Calculated properties

CaScCu2Pb2 (space group P-3m1) | HSE06 hybrid DFT | volume 22.4 A^3/atom
orthorhombic V$_2$MoTi (space group Immm, No. 71) | GGA-PBEsol | volume 14.2 A^3/atom
rhombohedral Zn$_2$ScGa$_3$O$_8$ (space group R$\bar{3}$m, No. 166) | DFT-LDA | volume 10.5 A^3/atom
trigonal KPtO$_6$I (space group P312, No. 149), +1.5% biaxial strain in the (11-20) plane | r2SCAN meta-GGA | volume 15.9 A^3/atom
orthorhombic ordered W$_{0.75}$Mo$_{0.25}$ (space group Ama2, No. 40) | SevenNet-l3i5 (machine-learned potential) | volume 16.3 A^3/atom
hexagonal caesium bromide (CsBr) (space group P6$_3$/mmc, No. 194) | r2SCAN meta-GGA | volume 48.8 A^3/atom
tetragonal Ti$_3$Zn$_2$Ga (space group P4/mmm, No. 123) | HSE06 hybrid DFT | volume 15.4 A^3/atom
tetragonal TiMo$_7$ (space group P4/mmm, No. 123), -2% biaxial strain in the (001) plane | GGA-PBEsol | volume 14.9 A^3/atom
tetragonal ordered AlP$_{0.5}$As$_{0.5}$ (space group P$\bar{4}$m2, No. 115), -1% biaxial strain in the (110) plane | PBEsol+D3 | volume 21.2 A^3/atom
Ga4AlP4Sb (space group Imm2), -1% biaxial strain in the (001) plane | HSE06 hybrid DFT | volume 21.7 A^3/atom
LiSr2AgO4 (space group P4/mmm) | MACE-MPA-0+D3(BJ) (machine-learned potential) | volume 14.1 A^3/atom
rhombohedral ThOsH$_6$ (space group R$\bar{3}$m, No. 166) | GGA-PBEsol | volume 8.3 A^3/atom
monoclinic BiAsS (space group C2/m, No. 12), at 1 GPa | rVV10 | volume 26.2 A^3/atom
cubic MgCd$_3$Pt$_4$In$_4$ (space group P$\bar{4}$3m, No. 215) | r²SCAN+rVV10+SOC | volume 21.2 A^3/atom
tetragonal Rb$_3$KNa$_4$S$_4$ (space group I4mm, No. 107) | GGA-PBEsol | volume 26.8 A^3/atom
orthorhombic bismuth selenide iodide (BiSeI) (space group Cmc2$_1$, No. 36) | r²SCAN+D3(BJ)-ATM | volume 35.1 A^3/atom [measured: BiSeI (Pnma): volume = 32.34 Å³/atom (293 K, diffraction)]